First-principles data

| crystal | space group | case | theory | volume per atom [A^3/atom] | measured |
|---|---|---|---|---|---|
| trigonal MgTlBiCl6 | #149 | ε_biax = +2.4% in the (11-20) plane | PET-OMat-S (machine-learned potential) | 33 | - |
| rhombohedral YWN3 | #161 | - | PET-OMat-S+D3(BJ) (machine-learned potential) | 12 | - |
| tetragonal NaMgSbO4 | #82 | under 20 GPa pressure | GGA-PBEsol | 11 | - |
| rhombohedral MgZnTe2 | #160 | - | GGA-PBEsol | 31 | - |
| tetragonal La2Zn2AsSbO2 | #99 | - | r²SCAN | 20 | - |
| orthorhombic Ir4Ni | #71 | - | r²SCAN | 14 | - |
| L12 Cu3Ag | #221 | - | DFT-LDA | 12 | - |
| Sr2Ta2O7 | Cmcm | at 5 GPa | r2SCAN+SOC | 13 | Sr2Ta2O7 (Cmc21) at ambient pressure: volume 13.84 Å³/atom (diffraction) |
| rhombohedral RaSrSeTe | #160 | - | HSE | 39 | - |
| rutile TiO2 | #136 | under 2.5 GPa pressure | GGA-PBEsol | 10 | TiO2 (P42/mnm) at ambient pressure: volume 10.40 Å³/atom (diffraction) |
| rhombohedral Mg3Sn2Se5 | #166 | - | MACE-MPA-0 (machine-learned potential) | 24 | - |
| trigonal Sc2InAlN4 | #156 | - | GGA-PBEsol | 13 | - |